First-principles data

r²SCAN+rVV10 with HSE06 band edges gives the Ti (0001) [P63/mmc]/ZrO2 (001) [P42/nmc] interface (remark: this method failed a lab check: a barrier's change between two metals on one substrate) an electron barrier height of 0.633 eV and a hole barrier height of 5.06 eV.

r²SCAN+rVV10 predicts that a film of PtCoO2 (01-12) [R-3m] on Ga2O3 (100) [C2/m] has a minimum atom–atom distance between film and substrate of 1.93 Å and a potential step due to the interface dipole of 0.303 eV.

r²SCAN+rVV10 with HSE06 band edges predicts that the NaBr (100) [Fm-3m]/LaAsTe (101) [Pnma] interface has a band offset VBM(NaBr) − VBM(LaAsTe) of -2.74 eV and a band offset CBM(NaBr) − CBM(LaAsTe) of 2.14 eV.

r²SCAN+rVV10 predicts that a film of CdBr2 (0001) [P63mc] [4H polytype] on AlInAs2 (112) [P-4m2] [zincblende (110)] has a work of separation (WoS) of 0.185 J/m^2, a minimum atom–atom distance between film and substrate of 3.61 Å and a potential step due to the interface dipole of -0.0753 eV.

r²SCAN+rVV10 predicts that BL LuCl(OH)2 (SG #62) (remark: this method failed a lab check: normal stiffness) has an interlayer normal stiffness of 165 GPa/nm.

r2SCAN predicts that rutile SnO2 (P42/mnm) has a heat of formation of -1.87 eV per atom. Experimentally, it has a formation enthalpy of -579 kJ/mol (298 K).

r²SCAN+rVV10 gives a film of NaI (110) [Fm-3m] on AgGaTe2 (101) [I-42d] a work of separation (WoS) of 0.246 J/m^2, a minimum atom–atom distance between film and substrate of 2.97 Å and a potential step due to the interface dipole of -0.431 eV.

r2SCAN gives AlBe on amorphous ZrO2 (remark: a learned potential made the glass) a Φm,vac (separated metal slab) of 4.12 eV and an unrelaxed Wad of 2.60 J/m^2.

PBEsol gives NdPtAl3 (I4mm) (remark: 4f moments left out) a magnetization M of 0.00 μB/atom.

r²SCAN+rVV10 gives a film of Pt2Ge3 (100) [Pnma] on ZrO2 (101) [P42/nmc] a minimum atom–atom distance between film and substrate of 1.97 Å and a potential step due to the interface dipole of 0.193 eV.

HSE06+SOC gives the interface of GaAsSb (50% Sb) with Al0.9375Ga0.0625As0.25Sb0.75 (substrate: InP(001)) a band offset CBM(Al0.9375Ga0.0625As0.25Sb0.75) − CBM(GaAs0.5Sb0.5) of 0.363 eV, a band offset VBM(GaAs0.5Sb0.5) − VBM(Al0.9375Ga0.0625As0.25Sb0.75) of 0.157 eV, a calculated bandgap of GaAs0.5Sb0.5 of 0.741 eV and a calculated bandgap of Al0.9375Ga0.0625As0.25Sb0.75 of 1.26 eV.

r²SCAN+rVV10 gives a film of Ir (111) [Fm-3m] on AgAlSe2 (101) [I-42d] a minimum atom–atom distance between film and substrate of 2.36 Å and a potential step due to the interface dipole of 0.732 eV.

HSE06+SOC gives the interface of CdTe with Zn0.125Cd0.5Mg0.375Te (substrate: CdTe(001)) a band offset CBM(Zn0.125Cd0.5Mg0.375Te) − CBM(CdTe) of 0.351 eV, a band offset VBM(CdTe) − VBM(Zn0.125Cd0.5Mg0.375Te) of 0.206 eV, a calculated bandgap of CdTe of 1.27 eV and a calculated bandgap of Zn0.125Cd0.5Mg0.375Te of 1.82 eV.

r2SCAN predicts that ZrNb2AlC2 (Cmcm) has a bulk modulus B of 188 GPa.

r2SCAN gives ZrCoSi (Pnma) a heat of formation of -0.81 eV per atom.

HSE06+SOC gives the interface of In0.6875Ga0.3125As0.8125P0.1875 with In0.25Al0.6875Ga0.0625As (substrate: InP(001)) a band offset CBM(In0.25Al0.6875Ga0.0625As) − CBM(In0.6875Ga0.3125As0.8125P0.1875) of 0.798 eV, a band offset VBM(In0.6875Ga0.3125As0.8125P0.1875) − VBM(In0.25Al0.6875Ga0.0625As) of 0.241 eV, a calculated bandgap of In0.6875Ga0.3125As0.8125P0.1875 of 0.660 eV and a calculated bandgap of In0.25Al0.6875Ga0.0625As of 1.70 eV.

r2SCAN gives the Hf2SiB (110) surface (I41md) a surface formation energy of 2.13 J/m^2.

r2SCAN gives ZrWRe (Imma) a volumetric mass density of 14.23 g/cc, a formation energy ΔEcp relative to the most competing phases of 2 meV per atom, an E_coh of 7.36 eV per atom and a density of states at the Fermi level of 0.56 per eV per atom.

r²SCAN+rVV10 with HSE06 band edges predicts that the CuS2 (110) [Pa-3]/K2Te (110) [Fm-3m] interface (remark: this method failed a lab check: a barrier's change between two metals on one substrate) has an electron barrier height of 1.96 eV and a hole barrier height of 0.820 eV.

r²SCAN+rVV10 with HSE06 band edges predicts that the Si2N2O (010) [Cmc21]/Si (111) [Fd-3m] interface has a band offset VBM(Si2N2O) − VBM(Si) of -2.42 eV and a band offset CBM(Si2N2O) − CBM(Si) of 3.12 eV.

r²SCAN+rVV10 gives F-43m GaP(111)A on P63mc ZnS(0001)B [4H polytype], fit 2 a work of separation (WoS) of 2.32 J/m^2, a minimum atom–atom distance between film and substrate of 2.26 Å and a potential step due to the interface dipole of -0.837 eV.

r2SCAN gives Ti2Ga (I4/mmm) a heat of formation of -0.39 eV per atom. Measurements on Ti2Ga (P63/mmc) find a formation enthalpy of -117 kJ/mol, or -0.404 eV per atom (give or take 0.015, by high-temperature direct synthesis calorimetry).

r2SCAN gives VW3C4 (P63/mmc) (remark: the magnetic order is undecided) a magnetization M of 0.09 μB/atom.

r2SCAN gives LaYScAlO6 (P42) a lattice mismatch strain on Si(001) (best symmetry-preserving match) of 0.6 %, a MCIA on the silicon (001) substrate for mismatch up to 2% of 59 Å², an ε_misfit for the best simple lattice match to Si(001) without symmetry breaking of 0.6 % and a misfit strain for the best simple lattice match to Si(001) of 0.6 %.